Simulation summary

| Formula | Symmetry | Functional | Formation energy [eV atom⁻¹] | experiment |
|---|---|---|---|---|
| Na5Mo2O8(OH)·H2O | P21/m, #11 | HSE06 hybrid DFT | -1.79 | - |
| ZrTiBCAs | P-3m1, #164 | r2SCAN meta-GGA | -0.80 | - |
| Ti2TaC3 | C2/m, #12 | r2SCAN meta-GGA | -0.94 | - |
| CaZr20Nb6N27 | Fm-3m | DFT (PBEsol) | -1.75 | - |
| ScIn7O12 | C2/c, #15 | r2SCAN meta-GGA | -2.09 | - |
| LaNiO3 | P-62c | r2SCAN meta-GGA | -2.44 | - |
| Sr2Bi2O5 | Pnma, #62 | r2SCAN meta-GGA | -2.13 | - |
| Cs5AgP2 | P63/mmc, #194 | r2SCAN meta-GGA | -0.37 | - |
| ReB2-type ruthenium diboride | P63/mmc, #194 | r2SCAN meta-GGA | -0.30 | - |
| Mg7Be8PbSn16P32 | P-4, #81 | r2SCANh | -0.29 | - |
| InClF2 | Imma | r2SCAN+rVV10 | -2.33 | - |
| TiTaWC3 | P3m1, #156 | r2SCAN meta-GGA | -0.53 | - |
| Co2AlSb | P4/mmm, #123 | r2SCAN meta-GGA | -0.04 | - |
| Rb5Ce2GdS8 | C2/m, #12 | r2SCAN+rVV10 | -1.88 | - |
| LiZn4AuSi4F30 | P-1, #2 | r2SCAN meta-GGA | -2.80 | - |
| LiLuO2 | I41/amd, #141 | r2SCAN meta-GGA | -3.17 | - |
| ordered PtIn0.5Ga0.5 | P21/m, #11 | r2SCAN meta-GGA | -0.68 | - |
| In2Ti4N3 | R-3m | r2SCAN meta-GGA | -1.38 | - |
| SrLaCuZnSi2 | P3m1, #156 | r2SCAN meta-GGA | -0.59 | - |
| Re7CN2 | P-6m2, #187 | r2SCAN meta-GGA | -0.09 | - |
| Al7VO12 | R3, #146 | r2SCAN+U | -3.27 | - |
| zinc-blende BeS | F-43m | HSE06 hybrid DFT | -1.20 | formation enthalpy -1.21 eV/atom (298 K, thermochemical tables) |
| Ca2Ti5O9 | P1, #1 | r2SCAN+U | -3.17 | - |
| Ba2PdO3 | Immm, #71 | r2SCAN+rVV10 | -2.26 | - |